First-principles data

[AM05] wurtzite CdSe (P6₃mc, no. 186): mean atomic volume = 29.1 Å³/atom [expt.: volume = 28.05 Å³/atom (diffraction)]
[HSE] monoclinic Mg₂CdZn₅O₈ (Cm, no. 8), under biaxial strain of +1% in the (001) plane: calculated band gap = 2.47 eV
[revPBE] monoclinic HfWZr₂S₈ (C2/m, no. 12): calculated band gap = 0.00 eV
[r2SCAN+rVV10] trigonal MgSn₃Zn₂O₆ (P3m1, no. 156) (remark: doubtful): hole effective mass (harmonic mean over directions) = 1.137 m₀
[GGA-PBE] gamma-WO₃, -0.8% axial strain in the [001] direction (remark: doubtful: the cells may differ in a second way, such as a distortion that only some of them made, so their differences needn't come from the stated change): hole effective mass (harmonic mean over directions) = 1.705 m₀, E(ε) − E(0) = -0.159 meV per atom, σ (uniaxial, tension positive) = -0.254 GPa
[GGA-PBE] InGa2AlO6 (Cm), +2% biaxial strain in the (010) plane: me* = 0.24 m₀
[HSEsol] GeBi2Te4, sheet: CBM depth below vacuum = 4.32 eV
[GGA-PBEsol] Ti2NbAl5 (Pmm2): density of states within about 0.2 eV of the Fermi energy = 0.486 states/eV per atom
[SevenNet-0 (machine-learned potential)] GaAlN2O8 (C2): G_VRH = 22.39 GPa, isotropic Young's modulus in the Voigt–Reuss–Hill (VRH) scheme = 55.80 GPa
[r2SCAN+rVV10] cubic SrF₂ (Fm3̄m, no. 225): calculated band gap = 7.48 eV
[GGA-PBEsol] Sc2ZnSi (P4/mmm): a-axis length = 3.342 Å, c-axis length = 6.288 Å, density = 4.335 g/cm^3, mean distance to the closest neighbouring atom = 2.834 Å, shortest bond length from Si to its first coordination sphere = 2.829 Å, maximum first-shell Si–neighbour separation r_max = 3.342 Å
[GGA-PBE] rhombohedral Al₂NP (R3m, no. 160): mean atomic volume = 15.3 Å³/atom
[HSE06@PBE] trigonal MgZnO₂ (P3m1, no. 156), under biaxial strain of +0.5% in the (0001) plane: calculated band gap = 3.58 eV [expt.: Mg0.5Zn0.5O (alloy): band gap = 4.5 eV (film)]
[PBE+U] EuSrAl2O5 (P4/mmm): largest atomic spin magnetic moment = 6.660 μ_B
[GGA-PBEsol] L10 NiFe (P4/mmm): mean atomic volume = 10.8 Å³/atom [expt.: volume = 11.49 Å³/atom (diffraction)]
[SevenNet-l3i5 (machine-learned potential)] rhombohedral Sn₃Ge₃P₈ (R3, no. 146) (remark: without LO-TO splitting): highest-frequency Γ mode without LO–TO splitting = 323 cm^-1
[PBE+U] MnCo2B2O6 (Pnnm): mean atomic volume = 10.0 Å³/atom
[PBE+D3(BJ)] hexagonal SrSnTe₃ (P6₃/mmc, no. 194): lowest zone-center optical phonon frequency (negative if imaginary) = -59.53 cm^-1
[SCAN] CrAlO2Cl2 (Pmm2), -1.5% uniaxial strain along [010]: hole effective mass (harmonic mean over directions) = 1.159 m₀, largest atomic spin magnetic moment = 2.724 μ_B
[PET-OMAD-S (machine-learned potential)] paraelectric LiNbO₃, under biaxial strain of -1% in the (112̄0) plane: E(ε) − E(0) = 2.013 meV per atom, direction-averaged in-plane stress σip (positive for tension) = -3.083 GPa
[GGA-PBEsol] cubic perovskite PbHfO₃, P = 4 GPa: a-axis length = 4.078 Å, density = 10.62 g/cm^3, mean distance to the closest neighbouring atom = 2.208 Å, shortest bond length from O to its first coordination sphere = 2.039 Å, maximum first-shell O–neighbour separation r_max = 2.039 Å, relative volume change = -2.082 %
[GGA-PBE] rhombohedral KLuF₄ (R3̄m, no. 166) (remark: without LO-TO splitting): highest-frequency Γ mode without LO–TO splitting = 451 cm^-1
[PET-MAD-S 1.6 (machine-learned potential)] tetragonal InAlSb₂ (P4̄m2, no. 115), under biaxial strain of -2.25% in the (001) plane (remark: without LO-TO splitting): highest-frequency Γ mode without LO–TO splitting = 318 cm^-1
[LDA] rhombohedral SnGeSb₄Te₈ (R3̄m, no. 166) (remark: doubtful: it includes the strain energy of another functional's geometry): ΔHf = -0.09 eV per atom
[GGA-PBE] D022 TiAl₃: density of states within about 0.2 eV of the Fermi energy = 0.443 states/eV per atom, ⟨vF⟩ = 4.574 10⁵ m/s, direction-averaged Drude plasma frequency = 4.224 eV, in-plane Drude plasma frequency = 4.333 eV, ħω_p,c = 3.998 eV, (ρλ)_avg over directions = 14.40 10⁻¹⁶ Ω m²
[LDA] rhombohedral MoSn₂Se₆ (R3̄, no. 148): mean atomic volume = 23.6 Å³/atom
[GGA-PBEsol] FeB-type HfSi (Pnma, no. 62): density = 10.28 g/cm^3, mean distance to the closest neighbouring atom = 2.568 Å, a-axis length = 6.823 Å, cell length b = 3.760 Å, c-axis length = 5.202 Å, mean bond length between the Hf site and its 7 nearest neighbours = 2.733 Å [expt.: density = 10.27 g/cm³ (FeB type), a = 6.889, b = 3.772, c = 5.223 Å (diffraction, on the paper's own axes)]
[RPBE] GeSSe, sheet (remark: doubtful): CBM depth below vacuum = 5.45 eV
[GGA-PBE] Pd2InSb (Pmma): mean atomic volume = 19.6 Å³/atom
[GGA-PBEsol] hexagonal MgZn₂O₃ (P6₃mc, no. 186): energy relative to the P3m1 phase = 0.28 meV per atom
[SevenNet-l3i5 (machine-learned potential)] trigonal Al₃Te₂S (P3̄m1, no. 164): ΔHf = -0.24 eV per atom
[rigid-ion Morse (force field)] Ba2ZrTiO6 (P4/mmm), -0.75% biaxial strain in the (001) plane: E(ε) − E(0) = 1.675 meV per atom, direction-averaged in-plane stress σip (positive for tension) = -2.640 GPa